First-principles data

PET-OMAD-S (machine-learned potential) run on ZrGe2 in P6222 finished: atomic volume = 17.7 Å^3/atom [observed: ZrGe2 (Cmcm): volume 17.78 Å³/atom (diffraction)]
LDA (VWN) run on Hf3ZrN4 in Pm-3m finished: mean density of states in a window of roughly ±0.2 eV centred on E_F = 0.314 states/eV per atom
PET-OMat-S (machine-learned potential) run on Ga2Fe5Cr in #139 finished: wavenumber of the lowest-lying optical phonon at the Brillouin zone centre (negative if imaginary) = 160.1 cm-1
DFT (PBEsol) run on InS in Pnnm finished: conduction-band effective mass = 0.24 mₑ [observed: electron mass 0.4 m_e (orthorhombic)]